Calculated properties

At the rMS-RPBEl level, hexagonal SrPtP (space group P-6m2) shows a volume of 22.4 Å³/atom. According to r2SCAN, monoclinic SiO2 (silica) (space group P21/c) has a volume of 14.3 Å³/atom. Experiment gives SiO2 (P3121) a volume of 12.62 Å³/atom (diffraction). At the HSE12s level, monoclinic Rb4H4TeSSe2 (space group Cm) shows a volume of 30.8 Å³/atom. According to PBEsol, rhombohedral Pb4Cd2SnTe7 (space group R3m) has a volume of 31.1 Å³/atom.